Y2CdS4 thiospinel, P = 0.5 GPa by r²SCAN => volume 25 Å³/atom
PbRe2O6 (R-3m), -1.2% uniaxial deformation along [0001] by GGA-PBE => volume 13 Å³/atom
ScAlO3 (R32), (0001) in-plane biaxial strain of -2% by GGA-PBE => volume 10 Å³/atom; vs measured: unstrained ScAlO3 (Pnma): volume = 9.30 Å³/atom (293 K, diffraction)
monoclinic HfO2 (P21/c) by LDA (remark: doubtful: it includes the strain energy of another functional's geometry) => energy of formation -3.9 eV/atom; vs measured: formation enthalpy = -3.845 eV/atom (monoclinic, 298 K)
SnSi7C8 (Pm) by GFN1-xTB (tight binding) => mean electron mass 0.59 m_e
Ca2ZrPbO6 (P4/mmm) by MACE-MPA-0 (machine-learned potential) => elastic constant C44 46.13 GPa, Poisson's ratio (Hill average) 0.302, longitudinal speed of sound in a polycrystal 6.513 km/s, transverse speed of sound in a polycrystal 3.469 km/s, elastic Debye temperature 469.5 K
TlAlTe2 (I4/mcm) by LDA (remark: doubtful: the gap is so narrow that the bands may be inverted) => mean electron mass 0.35 m_e
SiTi (Fm-3m), biaxially strained by -1.5% in the (001) plane, cell otherwise fixed by GGA-PBE (remark: without LO-TO splitting) => top optical phonon 421 cm-1
AlN (P-6m2) by PET-OMat-S (machine-learned potential) => energy of formation -0.7 eV/atom; vs measured: AlN (P63mc): formation enthalpy = -76.5 kcal/mol (298 K)
NbMoGe2Si2 (F222), -2.25% uniaxial deformation along [100] by GGA-PBE => calculated band gap 0.0 eV
Ge2SbGaTe5 (P3m1), biaxially strained by +1.6% in the (0001) plane, cell otherwise fixed by rev-vdW-DF2 => density of states within about 0.2 eV of the Fermi level 0.282 states/eV per atom, energy relative to the unstrained cell 4.171 meV/atom, mean in-plane stress, positive in tension 1.463 GPa
hcp Mg (P63/mmc), at 8 GPa by SCAN => calculated band gap 0.0 eV; vs measured: Mg (hex, P63/mmc) at ambient pressure: band gap = 0 eV (a metal, no gap)
TaSi4C3Ge2 (P3m1) by GFN1-xTB (tight binding) => lowest optical phonon at the zone centre (negative if imaginary) -30.74 cm⁻¹
Hg8STe7 (Pmmm) by GGA-PBEsol => density 9.961 g/cm³, mean distance to the nearest neighbour 2.909 Å, lattice constant a 4.194 Å, lattice constant b 8.405 Å, lattice constant c 11.96 Å, mean distance from the Hg site to its 6 nearest neighbours 2.977 Å
TiNb2Mo3Co7 (R3m) by GGA-PBE (remark: doubtful) => volume 13 Å³/atom
BaSrHfTiO6 (F-43m), (001) in-plane biaxial strain of -0.75% by GGA-PBEsol => energy relative to the unstrained cell 1.964 meV/atom, mean in-plane stress, positive in tension -3.000 GPa
ZnMnSeS (P3m1), -1.6% biaxial strain in the (0001) plane by MACE-MPA-0 (machine-learned potential) => volume 23 Å³/atom
InGa2As3 (C2221) by HSE06@PBE => calculated band gap 0.8 eV
IrPt3Ge2Si2 (Pm) by GGA-PBE => density of states within about 0.2 eV of the Fermi level 0.272 states/eV per atom
SnGe (P63/mmc) by GGA-PBEsol => bulk modulus 53 GPa
Li2TaNbO6 (R-3) by GGA-PBEsol => mean electron mass 0.61 m_e
La3Ti2N3O4 (I-4m2), P = 8 GPa by GGA-PBEsol => hole mass (harmonic mean over directions) 0.557 m_e
Li5HfP3 (C2/c) by HSEsol => calculated band gap 1.6 eV
ScH2F (P4/mmm) by HSE => calculated smallest direct gap 3.758 eV
LiSc (P4/nmm), P4/nmm site ordering, fraction of unlike pairs = 17% by GGA-PBEsol => density of states within about 0.2 eV of the Fermi level 1.241 states/eV per atom
Sn2GeSiO8 (C2), -1.5% uniaxial strain along [100] by GGA-PBEsol => volume 16 Å³/atom
Li3ZnSn (R3m), +3.6% uniaxial deformation along [0001] by r²SCAN => calculated band gap 0.0 eV
Mg2MnCo (P63cm) by GGA-PBE => volume 16 Å³/atom
Nb2TaCN2 (I4mm), lattice parameters set to Nb2VCN2 values by r²SCAN => density of states within about 0.2 eV of the Fermi level 0.407 states/eV per atom
Y3ScIn4Ga4N12 (P3m1) by PET-MAD-S 1.6 (machine-learned potential) => energy of formation -0.7 eV/atom
CaCu3Ti4O12 (Im-3) by GGA-PBE => net moment 0.1 μB/atom
Sc5Al2N7 (C2/m) by SevenNet-l3i5 (machine-learned potential) => lowest optical phonon at the zone centre (negative if imaginary) -152.8 cm⁻¹